Within HSE06, orthorhombic SnGe5Si2 (Cmm2, orthorhombic) ((001) in-plane biaxial strain of +4.5%) is found to have an average volume per atom of 24.8 Å^3/atom.
cubic double perovskite Sr2AlNbO6 was studied in HSE06, where its average volume per atom equals 11.7 Å^3/atom.
tetragonal Ba2InO4 (I4/mmm, tetragonal) was studied in HSE06, where its average volume per atom equals 16.8 Å^3/atom.
Within AM05, tetragonal LaSc2Zn (P4mm, tetragonal) is found to have an average volume per atom of 24.2 Å^3/atom.
In experiments on unstrained Co2C (Pnnm), the volume is 9.38 Å³/atom (diffraction). Within MACE-MPA-0 (machine-learned potential), orthorhombic Co2C (Pnnm, orthorhombic) (-2.4% strain applied along the [100] axis) is found to have an average volume per atom of 9.1 Å^3/atom.
Experimentally, SrZn5 (Pnma) has a volume of 19.59 Å³/atom (diffraction). Within r²SCAN, SrZn5 (F-43m) is found to have an average volume per atom of 18.6 Å^3/atom.
TaNi2Si2 (I4/mmm) was studied in LDA, where its average volume per atom equals 12.3 Å^3/atom.
orthorhombic Cu4TiTe2S2 (Fmm2, orthorhombic) was studied in r²SCAN, where its average volume per atom equals 20.4 Å^3/atom.
Measurements on unstrained Rb2SnCl6 (Fm-3m) find a volume of 28.94 Å³/atom (diffraction). Within MACE-MPA-0 (machine-learned potential), vacancy-ordered double perovskite Rb2SnCl6 (+1% strain applied along the [001] axis) is found to have an average volume per atom of 31.7 Å^3/atom.
hexagonal Co3Si (P6_3/mmc, hexagonal) was studied in HISS, where its average volume per atom equals 9.8 Å^3/atom.
Within AM05, MgO2 (Pa-3) (-3% uniaxial strain along [001]) is found to have an average volume per atom of 9.3 Å^3/atom.
Within GGA-PBEsol, trigonal Rb2LiRhBr6 (P-3m1, trigonal) is found to have an average volume per atom of 29.3 Å^3/atom.
trigonal In2BSb3 (P3m1, trigonal) was studied in LDA, where its average volume per atom equals 27.7 Å^3/atom.
SnNb2GaSb2 (P-4m2) was studied in r²SCAN, where its average volume per atom equals 20.4 Å^3/atom.
tetragonal Ga2AlBN4 (P-42m, tetragonal) ((001) in-plane biaxial strain of +1.5%) was studied in PBEsol+D3, where its average volume per atom equals 9.8 Å^3/atom.
rhombohedral IrB4 (R-3m, rhombohedral) was studied in MACE-MPA-0 (machine-learned potential) (remark: doubtful: it relaxed to a cell whose proportions differ from the given one's by over 8%), where its average volume per atom equals 8.3 Å^3/atom.
As measured, GaAs (F-43m) has a volume of 22.59 Å³/atom (diffraction). Within GGA-PBEsol, GaAs (C2/m) is found to have an average volume per atom of 23.0 Å^3/atom.
Experimentally, Sc2O2S (P63/mmc) has a volume of 13.43 Å³/atom (diffraction). orthorhombic Sc2O2S (Immm, orthorhombic) was studied in MACE-MPA-0 (machine-learned potential), where its average volume per atom equals 16.0 Å^3/atom.
TaV2C2 (R-3m) was studied in PET-OMAD-S (machine-learned potential), where its average volume per atom equals 10.9 Å^3/atom.
trigonal Ge3Si (P3m1, trigonal) was studied in BEEF-vdW, where its average volume per atom equals 23.1 Å^3/atom.
Within HSE06+D3(BJ), monoclinic GaSbSeTe2 (C2/m, monoclinic) (remark: doubtful: it relaxed to a cell whose proportions differ from the given one's by over 8%) is found to have an average volume per atom of 27.7 Å^3/atom.
hexagonal SrPdSb (P-6m2, hexagonal) (+2% strain applied along the [1-100] axis) was studied in HSE06, where its average volume per atom equals 27.6 Å^3/atom.
cubic ZrCoNiZn (F-43m, cubic) (+0.5% strain applied along the [111] axis) was studied in HSE06, where its average volume per atom equals 13.7 Å^3/atom.
Within PET-MAD-S 1.6 (machine-learned potential), La2Rh2Ag (P2/m) (+1.2% biaxial strain in the (001) plane) is found to have an average volume per atom of 23.7 Å^3/atom.
cubic MoIr7 (Fm-3m, cubic) was studied in rSCAN, where its average volume per atom equals 14.4 Å^3/atom.
monoclinic CaMg5La4 (P2/m, monoclinic) was studied in HSE06, where its average volume per atom equals 31.9 Å^3/atom.
Within MS-PBEl, orthorhombic Ba2TiOS3 (Immm, orthorhombic) is found to have an average volume per atom of 23.0 Å^3/atom.
Within r²SCAN, tetragonal AgGa2AsTe2 (I-4m2, tetragonal) is found to have an average volume per atom of 27.9 Å^3/atom.
Within PET-OMAD-S (machine-learned potential), triclinic Cs2ZrBr3Cl3 (P1, triclinic) is found to have an average volume per atom of 32.6 Å^3/atom.
Within r2SCAN+D3(BJ)-ATM+SOC, NaMgSbO4 (I-4) (at 20 GPa) is found to have an average volume per atom of 11.1 Å^3/atom.
Within LDA, KInRuH6 (P312) is found to have an average volume per atom of 12.3 Å^3/atom.
Within HSE06, Cr2GaC (C2/m) (remark: doubtful) is found to have an average volume per atom of 12.6 Å^3/atom.